Ti2WIn in P4/mmm | PET-OMat-S (machine-learned potential) | c$_{44}$: 76.39 GPa | Poisson's ratio ν$_{H}$ in the Hill approximation: 0.276 | polycrystalline longitudinal sound velocity: 4.913 km/s | transverse wave speed c$_{T}$ in a polycrystalline solid: 2.735 km/s | elastic-constant Debye temperature T$_{D}$: 347.7 K
ordered Mg$_{0.25}$Hg$_{0.25}$Zn$_{0.5}$Se in #115 | HSE06 | calculated E$_{gap}$: 1.66 eV
CdI2-type VI$_{2}$, under uniaxial strain of -3% in the [1$\bar{1}$00] direction | HSE06+D3 | mean transverse strain ε$_{trans}$: 0.781 %
Cu$_{3}$AsS$_{4}$ in #215, (111) in-plane biaxial strain of +3% | mBEEF | calculated E$_{gap}$: 0.00 eV [lab value: unstrained Cu3AsS4 (Pmn21): band gap 1.24 eV]
LuFClI in #160 | SevenNet-l3i5+D3(BJ) (machine-learned potential) | bulk modulus B$_{0}$: 27 GPa
AlGaSe5 in I-4, at 2 GPa | r2SCAN (remark: without LO-TO splitting) | top zone-centre optical mode: 390 cm⁻¹
Pt$_{2}$HfS$_{6}$ in #148 | vdW-DF3-opt2 | calculated E$_{gap}$: 1.12 eV
ordered Mg$_{0.25}$Cd$_{0.75}$Se$_{0.5}$Te$_{0.5}$ in #38 | RS-DDH | calculated lowest direct bandgap: 1.803 eV
NaRb$_{2}$P in #194, (0001) in-plane biaxial strain of +1.5% | r2SCAN | calculated E$_{gap}$: 0.63 eV
Pb2GeSi7 in R3m | r2SCAN | calculated E$_{gap}$: 0.00 eV
Zn$_{3}$PbTeS$_{3}$ in #6 | PBEsol | relative permittivity ε$_{r}$ (electronic contribution, averaged over directions): 8.205 | n$_{∞}$ (orientational average): 2.865
AlGa$_{2}$PSb$_{2}$ in #44 | r2SCAN | formation energy per atom: -0.30 eV/atom
CdCaAsH in #186 | PBEsol | formation energy per atom: -0.59 eV/atom
Cd4MgS5 in I-4m2 | HSE06 | wavenumber of the lowest-lying optical phonon at the Brillouin zone centre (negative if imaginary): 45.08 cm⁻¹
full-Heusler AlFe$_{2}$Ta, at a pressure of 8 GPa | PET-MAD-S 1.6+D3(BJ) (machine-learned potential) | cell volume per atom: 12.0 Å³ per atom
SnSi$_{5}$C$_{6}$ in #1 | PET-OMat-S (machine-learned potential) | bulk modulus B$_{0}$: 173 GPa
Au$_{4}$Hf in #87 | MS1 | N(E) within ~0.2 eV of E$_{F}$: 0.230 states/eV per atom
SnSSe in #186 | optB88-vdW | wavenumber of the lowest-lying optical phonon at the Brillouin zone centre (negative if imaginary): 27.96 cm⁻¹
ordered In$_{0.75}$Al$_{0.25}$Sb$_{0.625}$As$_{0.375}$ in #8 | r2SCAN+SOC | formation energy per atom: -0.31 eV/atom
GePb$_{8}$C in #160 | PBEsol | N(E) within ~0.2 eV of E$_{F}$: 0.389 states/eV per atom
Mg$_{2}$Ba$_{3}$As$_{4}$ in #12, at a pressure of 4.5 GPa | SOGGA | wavenumber of the lowest-lying optical phonon at the Brillouin zone centre (negative if imaginary): 67.38 cm⁻¹
Al2BPAs2 in P3m1 | HLE16 (remark: doubtful) | relative permittivity ε$_{r}$ (electronic contribution, averaged over directions): 8.727 | n$_{∞}$ (orientational average): 2.954
HgCu$_{2}$GeTe$_{2}$SSe in #8 | PBEsol | N(E) within ~0.4 eV of E$_{F}$: 0.176 states/eV per atom | max. Γ phonon freq. (computed cell): 308.7 cm⁻¹ | enthalpy of mixing ΔH$_{mix}$ from the Cm end members Cu$_{2}$HgGeS$_{3}$Se and Cu$_{2}$HgGeTe$_{3}$Se: 24.15 meV/atom
Al$_{2}$BaO$_{4}$ in #5 | MACE-MPA-0 (machine-learned potential) | cell volume per atom: 15.5 Å³ per atom [lab value: Al2BaO4 (P6322): volume 14.88 Å³/atom (diffraction)]